r2SCAN+D3 predicts that Ag has a compression modulus of 113 GPa. In the lab, Ag (Fm-3m) shows a bulk modulus of 103.6 GPa (single crystal, from (C11+2C12)/3, ultrasonic).

r2SCAN0 gives Fe2O4Si olivine a compression modulus of 148 GPa. Experimentally, it has a bulk modulus of 134 GPa (295 K, Voigt-Reuss-Hill average of measured elastic constants).

LDA predicts that diaspore (AlHO2) has a compression modulus of 178 GPa. When AlHO2 (Pnma) is measured, the bulk modulus is 145.3 GPa (ultrasonics by Haussühl).

BEEF-vdW, Reuss's bound, as under hydrostatic pressure gives β-GaS in P63/mmc a compression modulus of 20 GPa. In experiments on it, the bulk modulus is 37 GPa.

LAK predicts that δ-HfN has a compression modulus of 279 GPa. Experiment gives it a bulk modulus of 306 GPa (rock salt, from single-crystal elastic constants).

HSE06+D3 gives gamma′-AlNi3 in Pm-3m, No. 221 a compression modulus of 205 GPa. When it is measured, the bulk modulus is 174 GPa.

PET-OMat, Reuss's bound at 300 K, on a structure that the potential relaxed and DFT didn't gives MoB-type BW a compression modulus of 330 GPa. When it is measured, the bulk modulus is 381 GPa (powder, radial X-ray diffraction in a diamond anvil cell to 36 GPa).

PET-OMAD, Reuss's bound at 300 K, on a structure that the potential relaxed and DFT didn't predicts that rock-salt BaO in Fm-3m, No. 225 has a compression modulus of 66 GPa. In the lab, it shows a bulk modulus of 66.2 GPa (halite, 298 K, isothermal, K' fixed at 5.7).